Simulation summary

At the PET-OMat-S (machine-learned potential) level, Co3Cu3Sb2 in Amm2 shows a V/N of 13.6 Å3/atom.

At the MACE-MPA-0 (machine-learned potential) level, orthorhombic V3GaN in Cmcm shows a V/N of 12.0 Å3/atom.

At the DFT-PBEsol level, orthorhombic TiW2Al6 in C222 (under 9 GPa pressure) shows a V/N of 14.7 Å3/atom.

At the DFT (r2SCAN) level, Mg2TiCd in P4/mmm shows a V/N of 19.6 Å3/atom.

According to DFT-PBEsol, orthorhombic Au2FeGeSe4 in Pmn2_1 (remark: not the ground state) has a V/N of 22.8 Å3/atom.

According to DFT-PBEsol, tetragonal Pt5PdZn4 in P4/mmm has a V/N of 14.1 Å3/atom.

At the MACE-MPA-0 (machine-learned potential) level, monoclinic V3SnO8 in P2 ((100) plane strained biaxially by +0.75%) shows a V/N of 10.9 Å3/atom.

At the DFT (LDA) level, trigonal ordered AgCl0.5I0.5 in P3m1 shows a V/N of 28.0 Å3/atom.

According to TM, CsHg2InTe4 in I222 has a V/N of 38.9 Å3/atom.

At the DFT (LDA) level, 4H-Ag in P6_3/mmc shows a V/N of 16.1 Å3/atom. When Ag (P63/mmc) is measured, the volume is 18.04 Å³/atom (diffraction).

According to PET-OMAD-S (machine-learned potential), tetragonal Ca5Ag4Al in P4/mmm has a V/N of 24.3 Å3/atom.

According to PET-OMAD-S (machine-learned potential), tetragonal ordered Ba0.5Sr0.5ZrO3 in P4/mmm has a V/N of 14.3 Å3/atom.

At the DFT-PBEsol level, orthorhombic Bi2WO6 in Aea2 shows a V/N of 13.8 Å3/atom. In experiments on Bi2WO6 (Pca21), the volume is 13.53 Å³/atom (296 K, diffraction).

At the MACE-MPA-0 (machine-learned potential) level, tetragonal Zr5NiZn4 in P4/mmm ((001) plane strained biaxially by +0.8%) shows a V/N of 18.2 Å3/atom.

According to DFT (r2SCAN), La3FeSn in P4mm has a V/N of 28.8 Å3/atom.

According to rev-vdW-DF2, In7GaTe3Se5 in P3m1 (-1.5% biaxial strain in the (0001) plane) has a V/N of 31.1 Å3/atom.

At the PET-OMAD-S+D3(BJ) (machine-learned potential) level, trigonal ordered Ga0.875Al0.125Te0.125Se0.875 in P3m1 (under 1 GPa pressure) shows a V/N of 23.0 Å3/atom.

According to DFT (r2SCAN), monoclinic Zr8Co2N in C2/m (+2.4% [010] uniaxial strain) has a V/N of 19.1 Å3/atom.

At the MACE-MPA-0 (machine-learned potential) level, monoclinic FeCo6Ga3 in P2_1/m (-3% [100] uniaxial strain) shows a V/N of 11.7 Å3/atom.

At the PET-MAD-S 1.6 (machine-learned potential) level, tetragonal Pt8Zr in I4/mmm shows a V/N of 15.8 Å3/atom.

According to DFT (LDA), MgZn2O3 in I-4m2 has a V/N of 11.6 Å3/atom.

At the rev-vdW-DF2 level, trigonal HfZrVS6 in P312 shows a V/N of 20.4 Å3/atom.

At the hybrid DFT (HSE06) level, monoclinic ordered Mg0.5Zn0.5S0.5Se0.5 in P2/m (under 6 GPa pressure) shows a V/N of 17.1 Å3/atom.

At the DFT (r2SCAN) level, monoclinic PbCuAsS4 in C2 shows a V/N of 23.9 Å3/atom.